First-principles data

optB88-vdW run on MoWO4 (space group P-6m2), -3% equibiaxial strain in (0001), other strain components zero finished: reciprocal of the direction-averaged inverse hole effective mass = 0.510 m_0, E(ε) − E(0) = 46.68 meV/atom, average in-plane stress (tensile positive) = -23.26 GPa
PBE run on Al3InO6 (space group R3), +1.5% equibiaxial strain in (10-10) finished: E(ε) − E(0) = 4.700 meV/atom, average in-plane stress (tensile positive) = 5.378 GPa
PBE run on AlAg (space group R-3m), +2.4% uniaxial strain parallel to [0001] finished: unit cell dimension a = 2.946 Å, lattice constant c = 13.68 Å, crystal density = 6.535 g/cc, mean NN distance = 2.844 Å, shortest Ag nearest-neighbour distance = 2.844 Å, first-shell Ag bond distance (max.) = 2.946 Å
PBE run on Sc2CaSi2 (space group P4mm) finished: unit cell dimension a = 4.808 Å, lattice constant c = 6.461 Å, crystal density = 2.069 g/cc, mean NN distance = 2.699 Å
PBE run on ScGe2NbO8 (space group I-4), -1% uniaxial strain parallel to [001] (remark: doubtful) finished: reciprocal of the direction-averaged inverse hole effective mass = 4.044 m_0
LDA run on CrFeB8 (space group P2/m), -1.2% biaxial strain in the (001) plane (remark: doubtful: the average over energy may be far from the value at the Fermi level itself, and can even change the other way) finished: density of states N(E) averaged over approximately EF ± 0.2 eV = 0.229 states/eV per atom
MACE-MPA-0 (machine-learned potential) run on AlGa2In2N5 (space group Imm2) finished: polycrystalline shear modulus in the Voigt-Reuss-Hill approximation = 73.69 GPa, Young's modulus (Voigt–Reuss–Hill average) = 188.6 GPa
PBE0 run on Pb2TeS (space group P-4m2) finished: calculated minimum vertical band gap = 1.841 eV
PBE run on Zn3Ge2 (space group P4/mbm), at 8 GPa finished: unit cell dimension a = 6.595 Å, lattice constant c = 3.764 Å, crystal density = 6.925 g/cc, mean NN distance = 2.570 Å, shortest Zn nearest-neighbour distance = 2.561 Å, first-shell Zn bond distance (max.) = 2.779 Å
r2SCAN run on In2NAs (space group R3m), +2% uniaxial strain parallel to [0001] finished: unit cell dimension a = 3.877 Å, lattice constant c = 39.97 Å, crystal density = 6.101 g/cc, mean NN distance = 2.335 Å, shortest In nearest-neighbour distance = 2.169 Å, first-shell In bond distance (max.) = 2.621 Å
PET-MAD-S 1.6+D3(BJ) (machine-learned potential) run on Mo4S3Se3Te2 (space group Pm), -1% equibiaxial strain in (001) finished: cell volume per atom = 20.4 Å³/atom
PBE run on PtTi3Si4 (space group Pm), +1% uniaxial strain parallel to [010] finished: calculated electronic band gap = 0.00 eV
PBEsol run on Ti2Zr2HfN5 (space group R3m), +0.8% equibiaxial strain in (0001) finished: density of states N(E) averaged over approximately EF ± 0.2 eV = 0.362 states/eV per atom, E(ε) − E(0) = 2.080 meV/atom, average in-plane stress (tensile positive) = 3.826 GPa
PBE run on Al5InSb6 (space group P31m), -2.4% equibiaxial strain in (10-10) finished: lattice constant c = 7.131 Å, crystal density = 4.494 g/cc, mean NN distance = 2.672 Å, shortest Al nearest-neighbour distance = 2.645 Å, first-shell Al bond distance (max.) = 2.699 Å, strain perpendicular to the (10-10) plane = 1.736 %
r²SCAN+rVV10 run on CrLaO3 (space group Pnma), antiferromagnetic order between adjacent (010) planes (remark: doubtful: it includes the strain energy of another functional's geometry) finished: total energy with respect to the ferromagnetically initialized calculation = -35.50 meV per Cr atom
rev-vdW-DF2 run on L12 MnPt3 (space group Pm-3m) finished: magnetization M = 1.05 μB/atom; vs experimental value: saturation moment per atom = 1.01 μB
PBEsol run on Sn4SiGe3N8 (space group P1) (remark: doubtful: it includes the strain energy of another functional's geometry) finished: enthalpy of formation = -0.21 eV per atom
PET-OMat-S (machine-learned potential) run on SnGe5Si2 (space group R3m), 1.5 GPa finished: cell volume per atom = 23.9 Å³/atom
PET-OMAD-S (machine-learned potential) run on HfSi3O8 (space group C2), -0.8% uniaxial strain parallel to [001] finished: E(ε) − E(0) = 0.131 meV/atom, uniaxial stress (tension positive) = -0.284 GPa
PBE run on SnCd4SiO8 (space group F-43m) finished: effective mass of electrons = 0.18 m_0
PET-OMat-S+D3(BJ) (machine-learned potential) run on BaCl2 (space group P-3m1) finished: bulk modulus = 16 GPa; vs experimental value: BaCl2 (Pnma): bulk modulus = 47.2 GPa
LAK run on Al2FeLa3O9 (space group P4/mmm) finished: density of states N(E) averaged over approximately EF ± 0.4 eV = 0.054 states/eV per atom, degree of spin polarisation around EF = -36.27 %
PBE+D3(BJ) run on WSSe (space group R3m) finished: calculated minimum vertical band gap = 1.821 eV; vs experimental value: WSSe (alloy, P63/mmc): optical gap = 1.77 eV (1 layer, micro-photoluminescence peak)
PBE run on ZrO2 (space group P42/nmc) (remark: without LO-TO splitting) finished: top zone-centre optical mode = 626 cm-1; vs experimental value: highest zone-centre phonon = 648 cm⁻¹ (tetragonal, powder, Raman spectroscopy)